Computed values

| Crystal | Symmetry | System | Theory | Remark | Result | experimental value |
|---|---|---|---|---|---|---|
| cubic NbKO₃ | - | - | PBE | - | lattice constant a 4.026 Å; density 4.582 g/cm³; mean distance to the nearest neighbour 2.180 Å; shortest distance from O to its first shell of neighbours 2.013 Å; longest distance from O to its first shell of neighbours 2.013 Å | a = 4.007 Å (perovskite, single lattice constant given, cubic cell implied), density = 4.634 g/cm³ (cubic perovskite, calculated from crystal structure) |
| Ta3Nb3V2N8 | P3m1 | -2% uniaxial strain along [11-20] | r2SCAN | - | calculated band gap 0.00 eV | - |
| Li7TiO6 | R3 | - | SevenNet-0 (machine-learned potential) | - | lowest optical phonon at the zone centre (negative if imaginary) 125.9 cm⁻¹ | - |
| NiFe₅ | P6̄m2, #187 | using the Ru₅Ni cell parameters | PBEsol | doubtful | density of states within about 0.2 eV of the Fermi level 1.752 states/eV per atom; spin polarisation near the Fermi level -33.20 % | - |
| InN | F4̄3m, #216 | - | AM05 | - | energy relative to the wurtzite structure 11.91 meV/atom | - |
| β-Mo₂N | - | - | PET-OMat-S (machine-learned potential) | - | volume 12.1 Å³ per atom | volume = 11.76 Å³/atom (diffraction) |
| NiIr₂TiSi₄ | Pm, #6 | - | r2SCAN+rVV10 | - | density of states within about 0.2 eV of the Fermi level 0.480 states/eV per atom | - |
| AlRhRuTa | P4mm, #99 | - | PBEsol | - | density 11.90 g/cm³; mean distance to the nearest neighbour 2.608 Å; lattice constant a 2.993 Å; lattice constant c 6.416 Å; mean distance from the Rh site to its 14 nearest neighbours 2.847 Å | - |
| MoW₂O₉ | Cmmm, #65 | +1.5% shear deformation between [100] and [010] | PBE | - | energy relative to the unstrained cell 2.614 meV/atom; shear stress 3.984 GPa | - |
| ordered Hg₀.₂₅Mg₀.₇₅S₀.₅Te₀.₅ | P3m1, #156 | - | PET-OMat-S (machine-learned potential) | - | elastic constant C44 12.57 GPa | - |
| vacancy-ordered double perovskite Cs2SnCl6 | Fm-3m | +1.6% uniaxial strain along [001] | MACE-MPA-0 (machine-learned potential) | - | energy relative to the unstrained cell 0.445 meV/atom; uniaxial stress, positive in tension 0.245 GPa | - |
| Ti3Sb | Pm-3n | - | PBE | - | lattice constant a 5.221 Å; density 6.194 g/cm³; mean distance to the nearest neighbour 2.687 Å; shortest distance from Ti to its first shell of neighbours 2.610 Å; longest distance from Ti to its first shell of neighbours 3.197 Å | a = 5.213 Å (single crystal, 300 K, single-crystal X-ray diffraction) |
| SnPbSr₂O₆ | P4/mmm, #123 | using the Ba₂PbSnO₆ cell parameters | PBEsol | doubtful | density of states within about 0.2 eV of the Fermi level 0.056 states/eV per atom | - |
| BN | F-43m | at 3 GPa | r2SCAN+D3(BJ) | - | static dielectric constant 6.8 | BN (zincblende, F-43m) at ambient pressure: static permittivity = 7.1 |
| zinc-blende SnC | - | - | PBEsol | - | bulk modulus 135 GPa | - |
| NiIr₂VSi₄ | P4/mmm, #123 | - | PET-OMat-S (machine-learned potential) | - | formation energy -0.35 eV per atom | - |
| Sc₂Ge₂Se₅ | P3̄m1, #164 | - | rev-vdW-DF2 | - | formation energy -1.03 eV per atom | - |
| SnSiO₃ | P2/c, #13 | - | r2SCAN+rVV10 | - | volume 13.1 Å³ per atom | - |
| AlTlRb₆O₆ | Cm, #8 | - | PBE | - | mean distance from the Tl site to its 4 nearest neighbours 2.208 Å | - |
| zinc-blende GaSb | F-43m | +2% biaxial strain in the (001) plane, other dimensions held | PET-MAD-S 1.6+D3(BJ) (machine-learned potential) | without LO-TO splitting | highest zone-center phonon 215 cm⁻¹ | GaSb (F-43m): highest zone-centre phonon = 226 cm⁻¹ (by Raman scattering, on a bulk sample) |
| Sn2GeSiO8 | Cmm2 | +2% biaxial strain in the (001) plane | PBE | - | electron effective mass 0.21 electron masses | - |
| ordered NbSSe₀.₅Te₀.₅ | P3m1, #156 | - | vdW-DF | - | volume 24.6 Å³ per atom | - |
| Cu₂NiRu | P4/mmm, #123 | under an applied pressure of 6 GPa | rSCAN | - | density of states within about 0.2 eV of the Fermi level 1.153 states/eV per atom | - |
| Cd2Mg3S3Se2 | R3m | - | PBEsol | - | volume 24.9 Å³ per atom | - |
| SnZnO₂ | P2₁/m, #11 | - | mBJ | - | electron effective mass 0.49 electron masses | - |
| tetragonal scheelite VBiO₄ | - | +0.75% strain applied along the [110] axis | SevenNet-l3i5 (machine-learned potential) | - | energy relative to the unstrained cell 0.296 meV/atom; uniaxial stress, positive in tension 0.966 GPa | - |
| Hg2SSe | P-4m2 | - | PBE | - | volume 29.0 Å³ per atom | - |
| WZ AlAs | - | (0001) biaxial strain, ε = -1.5% | LDA | - | energy relative to the unstrained cell 5.580 meV/atom; mean in-plane stress, positive in tension -2.627 GPa | - |
| MnSiN₂ | Pna2₁, #33 | - | r2SCAN | - | hole mass (harmonic mean over directions) 1.350 m_e; largest spin moment on one atom 4.265 μB | - |
| Sn₂Cu₂AuAg₃ | Pm, #6 | (010) biaxial strain, ε = +1.5% | PET-MAD-S 1.6 (machine-learned potential) | - | volume 17.7 Å³ per atom | - |
| HgInNaSr | P4/nmm, #129 | - | r2SCAN | - | volume 29.2 Å³ per atom | - |
| GaAlNP | Pmm2 | - | PET-OMat-S (machine-learned potential) | - | shear modulus (Hill average) 65.77 GPa; Young's modulus (Hill average) 164.7 GPa | - |